First-principles data

Calculations on LuBi2O4Cl in P4/mmm with MACE-MPA-0 (machine-learned potential) yield a VRH shear modulus G of 30.93 GPa, a Hill-averaged Young's modulus of 80.67 GPa, an elastic stiffness c11 of 155.4 GPa, an elastic stiffness c12 of 85.81 GPa, an elastic stiffness c13 of 31.39 GPa and an elastic stiffness c33 of 76.06 GPa.
With SevenNet-l3i5 (machine-learned potential), we obtain for rhombohedral MgZnSn2O6 in R3, #146 a VRH shear modulus G of 56.51 GPa, a Hill-averaged Young's modulus of 149.6 GPa, an elastic stiffness c11 of 264.7 GPa, an elastic stiffness c12 of 122.9 GPa, an elastic stiffness c13 of 79.15 GPa and an elastic stiffness c33 of 202.5 GPa.
With PET-MAD-S 1.6 (machine-learned potential), we obtain for tetragonal CuGaTe2 in I41/amd, #141 a VRH shear modulus G of 29.31 GPa, a Hill-averaged Young's modulus of 75.84 GPa, an energy per atom referenced to the I-42d structure of 266.4 meV per atom, a polycrystalline Poisson's ratio ν (Hill average) of 0.294, an aggregate compressional wave velocity V_P of 3.761 km/s and a polycrystalline transverse sound velocity of 2.033 km/s. As measured, CuGaTe2 (I-42d) has a longitudinal speed of sound of 3.817 km/s and a transverse speed of sound of 2.12 km/s (by ultrasonic pulses). As measured, CuGaTe2 (chalcopyrite, I-42d) has a Young's modulus of 60.4 GPa (ultrasound).
With PBE, we obtain for hexagonal LaH2Cl in P6/mmm, #191 a VRH shear modulus G of 14.39 GPa, a Hill-averaged Young's modulus of 39.05 GPa, an elastic stiffness c11 of 91.26 GPa, an elastic stiffness c12 of 26.34 GPa and an elastic stiffness c13 of 2.95 GPa.
With PET-MAD-S 1.6 (machine-learned potential), we obtain for rhombohedral Sc3In2N5 in R-3m, #166 a VRH shear modulus G of 123.3 GPa, a Hill-averaged Young's modulus of 305.2 GPa, an elastic stiffness c11 of 391.7 GPa, an elastic stiffness c12 of 105.0 GPa, an elastic stiffness c13 of 90.82 GPa and an elastic stiffness c33 of 387.0 GPa.
With GFN1-xTB (tight binding), we obtain for CuPt-ordered InGaP2 in R3m, #160 a VRH shear modulus G of 32.54 GPa, a Hill-averaged Young's modulus of 84.63 GPa, an elastic stiffness c11 of 116.4 GPa, an elastic stiffness c12 of 47.98 GPa, an elastic stiffness c13 of 43.31 GPa and an elastic stiffness c33 of 135.0 GPa.
Calculations on zinc-blende GaSb with PBE yield a VRH shear modulus G of 28.50 GPa, a Hill-averaged Young's modulus of 70.88 GPa, an elastic stiffness c11 of 73.11 GPa, an elastic stiffness c12 of 32.49 GPa, an elastic stiffness c44 of 35.78 GPa and a polycrystalline Poisson's ratio ν (Hill average) of 0.243. Experiment gives it a shear modulus of 34.2 GPa (isotropic average of measured elastic constants), a Young's modulus of 76 GPa (sphalerite), a C11 of 88.39 GPa (298 K, ultrasonic wave velocities), a C12 of 40.3 GPa (cubic), a C44 of 43.3 GPa (cubic, 298 K) and a Poisson's ratio of 0.3 (sphalerite).
With r2SCAN, we obtain for tetragonal Ga2NP in P-4m2, #115 a VRH shear modulus G of 73.57 GPa, a Hill-averaged Young's modulus of 184.9 GPa, an elastic stiffness c11 of 254.3 GPa, an elastic stiffness c12 of 53.46 GPa and an elastic stiffness c13 of 92.37 GPa.
Calculations on orthorhombic Ta5TiC6 in Pmmm, #47 with PET-MAD-S 1.6 (machine-learned potential) yield a VRH shear modulus G of 152.6 GPa and a Hill-averaged Young's modulus of 381.3 GPa. When Ta5TiC6 (alloy, Fm-3m) is measured, the Young's modulus is 544 GPa.
Calculations on wurtzite InAs in P63mc with AM05 (remark: doubtful) yield a VRH shear modulus G of 25.04 GPa, a Hill-averaged Young's modulus of 65.05 GPa, an elastic stiffness c11 of 89.90 GPa, an elastic stiffness c12 of 42.26 GPa, an elastic stiffness c13 of 28.92 GPa and an elastic stiffness c33 of 105.4 GPa. As measured, InAs (F-43m) has a Young's modulus of 74 GPa. As measured, InAs (zincblende, F-43m) has a shear modulus of 31.4 GPa (isotropic polycrystal average).
With PET-OMat-S (machine-learned potential), we obtain for monoclinic CoPt2PdSi4 in Pm, #6 a VRH shear modulus G of 72.01 GPa, a Hill-averaged Young's modulus of 189.4 GPa, a polycrystalline Poisson's ratio ν (Hill average) of 0.315, an aggregate compressional wave velocity V_P of 5.253 km/s, a polycrystalline transverse sound velocity of 2.728 km/s and a θ_D^el of 374.3 K.
With PBEsol, we obtain for orthorhombic BaSiO3 in Amm2, #38 a VRH shear modulus G of 55.09 GPa, a Hill-averaged Young's modulus of 138.7 GPa, a polycrystalline Poisson's ratio ν (Hill average) of 0.259, an aggregate compressional wave velocity V_P of 5.605 km/s and a polycrystalline transverse sound velocity of 3.197 km/s.
Calculations on TaNb in Cmmm with PET-OMat-S (machine-learned potential) yield a VRH shear modulus G of 22.40 GPa, a Hill-averaged Young's modulus of 64.47 GPa, a polycrystalline Poisson's ratio ν (Hill average) of 0.439, an aggregate compressional wave velocity V_P of 4.068 km/s, a polycrystalline transverse sound velocity of 1.343 km/s and a θ_D^el of 172.6 K. Experiment gives Nb0.5Ta0.5 (alloy, Im-3m) a Debye temperature of 261 K.
Calculations on Hf6CN5 in C2/m with PET-OMAD-S (machine-learned potential) yield a VRH shear modulus G of 162.6 GPa, a Hill-averaged Young's modulus of 403.8 GPa, a polycrystalline Poisson's ratio ν (Hill average) of 0.242, an aggregate compressional wave velocity V_P of 5.869 km/s, a polycrystalline transverse sound velocity of 3.425 km/s and a θ_D^el of 500.9 K.
Calculations on cubic Cd3ZnTe4 in P-43m, #215 with SevenNet-0 (machine-learned potential) yield a VRH shear modulus G of 10.58 GPa, a Hill-averaged Young's modulus of 28.86 GPa, an elastic stiffness c11 of 44.12 GPa, an elastic stiffness c12 of 30.86 GPa, an elastic stiffness c44 of 14.48 GPa and a polycrystalline Poisson's ratio ν (Hill average) of 0.364.
With PBEsol, we obtain for Ce2GdO3 in P-3m1 a VRH shear modulus G of 90.81 GPa, a Hill-averaged Young's modulus of 229.3 GPa, an elastic stiffness c11 of 272.4 GPa, an elastic stiffness c12 of 87.19 GPa, an elastic stiffness c13 of 120.4 GPa and an elastic stiffness c33 of 246.6 GPa.
Calculations on orthorhombic Cs3Cl2Br in Immm, #71 with PET-OMat-S+D3(BJ) (machine-learned potential) yield a VRH shear modulus G of 5.99 GPa and a Hill-averaged Young's modulus of 15.65 GPa.
With PET-OMAD-S (machine-learned potential), we obtain for hexagonal MoSn2 in P6222, #180 a VRH shear modulus G of 69.88 GPa, a Hill-averaged Young's modulus of 178.5 GPa, an elastic stiffness c11 of 225.7 GPa, an elastic stiffness c12 of 70.98 GPa, an elastic stiffness c13 of 90.25 GPa and an elastic stiffness c33 of 252.0 GPa.
Calculations on zinc-blende ZnTe with PET-OMAD-S+D3(BJ) (machine-learned potential) yield a VRH shear modulus G of 23.37 GPa, a Hill-averaged Young's modulus of 61.25 GPa, an elastic stiffness c11 of 72.94 GPa, an elastic stiffness c12 of 44.21 GPa and an elastic stiffness c44 of 32.40 GPa. In the lab, ZnTe (F-43m) shows a shear modulus of 23.5 GPa, a Young's modulus of 61.3 GPa (bulk sample, nanoindentation), a C11 of 71.5 GPa (cubic, single crystal, 298 K), a C12 of 40.7 GPa (cubic) and a C44 of 31.2 GPa (cubic).
With PW91, we obtain for Ge-I a VRH shear modulus G of 41.94 GPa, a Hill-averaged Young's modulus of 101.9 GPa, an energy per atom referenced to the P43212 structure of -143.2 meV per atom, a polycrystalline Poisson's ratio ν (Hill average) of 0.214, an empirical Vickers hardness estimate of 6.333 GPa and an aggregate compressional wave velocity V_P of 4.804 km/s. Measurements on it find a shear modulus of 54.5 GPa (isotropic aggregate from single-crystal elastic constants), a Young's modulus of 128 GPa, a Poisson's ratio of 0.28, a microindentation hardness of 7.644 GPa and a longitudinal speed of sound of 5.5 km/s (single crystal).
With PET-OMat-S (machine-learned potential), we obtain for rhombohedral Mn2NiLiSb2 in R3m, #160 a VRH shear modulus G of 30.06 GPa, a Hill-averaged Young's modulus of 78.76 GPa, an elastic stiffness c11 of 114.5 GPa, an elastic stiffness c12 of 52.35 GPa, an elastic stiffness c13 of 42.21 GPa and an elastic stiffness c33 of 119.7 GPa.
With CHGNet 0.3.0 (machine-learned potential), we obtain for cubic CsGeCl3 in Pm-3m, #221 (at the lattice parameters of CsGeBr3) a VRH shear modulus G of 9.86 GPa, a Hill-averaged Young's modulus of 25.62 GPa, an elastic stiffness c11 of 43.23 GPa, an elastic stiffness c12 of 10.36 GPa, an elastic stiffness c44 of 6.91 GPa and a polycrystalline Poisson's ratio ν (Hill average) of 0.300.
With PET-OMat-S (machine-learned potential), we obtain for rhombohedral In6AlSb5As2 in R3m, #160 a VRH shear modulus G of 19.55 GPa, a Hill-averaged Young's modulus of 50.52 GPa, an elastic stiffness c11 of 70.66 GPa, an elastic stiffness c12 of 28.65 GPa, an elastic stiffness c13 of 21.39 GPa and an elastic stiffness c33 of 80.78 GPa.
Calculations on monoclinic Ta2NbMoP4 in Pm, #6 with PET-OMat-S (machine-learned potential) yield a VRH shear modulus G of 89.28 GPa, a Hill-averaged Young's modulus of 227.9 GPa, a polycrystalline Poisson's ratio ν (Hill average) of 0.276, an aggregate compressional wave velocity V_P of 5.733 km/s, a polycrystalline transverse sound velocity of 3.187 km/s and a θ_D^el of 420.0 K.